Formula, Symmetry, Case, Theory, Remark, Result, experiment
In5S7, "C2/m, No. 12", "Br dopant on a S site (site 3 of 4), sublattice concentration 1/21", PBEsol, -, average DOS within approximately ±0.4 eV of the Fermi level 0.196 states/eV per atom, -
InSnSb, R3m, "(11-20) surface, 4.2 Å film", r2SCAN+SOC, doubtful, average DOS within approximately ±0.2 eV of the Fermi level 0.407 states/eV per atom, -
RuIr(110), "I4_1/amd, No. 141", 6.7 Å slab, LDA, -, average DOS within approximately ±0.2 eV of the Fermi level 1.429 states/eV per atom, -
Y4Pd2Ag, "R-3m, No. 166", -, BLYP, -, average DOS within approximately ±0.2 eV of the Fermi level 0.812 states/eV per atom, -
Hf2CoGe2, "Cmmm, No. 65", "Ir dopant on a Co site, sublattice concentration 1/6", PBEsol, -, energy of substitution -0.7 eV, -
ordered WGe0.25Si1.75, "P4mm, No. 99", "Al dopant on a Si site (site 4 of 5), sublattice concentration 1/28", PBEsol, -, average DOS within approximately ±0.4 eV of the Fermi level 0.173 states/eV per atom, -
Hf2Zr4FeSn2, "Amm2, No. 38", -, PET-OMat-S (machine-learned potential), -, K0 107 GPa, -
BaMoSbO6, P312, "neutral Sb interstitial, 27-atom cell", SCAN+rVV10, -, average DOS within approximately ±0.4 eV of the Fermi level 0.167 states/eV per atom, -
VTa2NbC4, "R-3m, No. 166", "Cr dopant on a Nb site, sublattice concentration 1/4", r2SCAN, -, average DOS within approximately ±0.4 eV of the Fermi level 0.347 states/eV per atom; spin polarization near EF -7.23 %; max. atomic spin moment ms 2.265 μ_B, -
NiWO4, P21/c, -, r2SCAN+SOC, -, max. atomic spin moment ms 1.649 μ_B; magnitude of the largest atomic orbital magnetic moment 0.084 μ_B, "NiWO4 (P2/c): ordered moment 2.25 μB (single crystal, for Ni, single-crystal neutron diffraction)"
MgNi3PdAg4, Imm2, -, r2SCAN, -, mean separation ⟨d⟩ between nickel and its 12 closest neighbors 2.707 Å, -
Mo2Re2S5Te3, "Pm, No. 6", "O dopant on a S site (site 4 of 5), sublattice concentration 1/10", r2SCAN+rVV10, -, average DOS within approximately ±0.4 eV of the Fermi level 0.418 states/eV per atom, -
Na8SbSe7, "Cm, No. 8", far configuration, r2SCAN+rVV10, -, pair binding energy (negative = bound) -0.398 eV, -
orthorhombic platinum monosilicide, "Pnma, No. 62", "Pd dopant on a Pt site, 6.25% Pd doping", PBEsol, -, lattice constant a 5.576 Å; unit-cell edge length b 3.600 Å; c 5.926 Å; avg. dopant–NN distance (10 neighbors) 2.656 Å; relative change in volume per atom -0.138 %, -
CaLa5, P4/mmm, -, HSE06, -, average DOS within approximately ±0.2 eV of the Fermi level 1.239 states/eV per atom, -
K2AgVS4(010), "Fddd, No. 70", 16.1 Å slab, HISS, -, ionization potential 5.7 eV, -
CrAsTe(100), "Pca2_1, No. 29", 9.4 Å slab, PBEsol, -, magnetization M 1.0 μB per atom, -
TaRuP, Pnma, -, HSE06, -, average DOS within approximately ±0.4 eV of the Fermi level 0.198 states/eV per atom, -
Ag2MnF6, C2/m, "Pb substituting for Ag, 1 in 6", HSE06, doubtful, theoretical maximum bandgap in the neighbourhood of the Fermi energy 2.417 eV, -
W2MoN3, "P1, No. 1", "neutral vacant Mo site, vs. pure elements, 36 atoms/cell", r2SCAN, -, ΔEf -2.3 eV, -
Ca3Pt2In3, "P31m, No. 157", "Pd dopant on a Pt site, sublattice concentration 1/6", r2SCAN, -, energy of substitution 0.5 eV, -
Sr2CaPd3Sb4, P-4m2, "neutral Sb vacancy (site 3 of 3), 30-atom cell, from the pure elements", AM05, doubtful: it includes the strain energy of another functional's geometry, ΔEf 1.7 eV, -
NiAs-type AlP, P63/mmc, "Ge substituting for P, 1 in 24", PBEsol, -, average DOS within approximately ±0.4 eV of the Fermi level 0.218 states/eV per atom, -
TiRh4Al3, "P4/mmm, No. 123", -, r2SCAN, -, average DOS within approximately ±0.4 eV of the Fermi level 0.513 states/eV per atom, -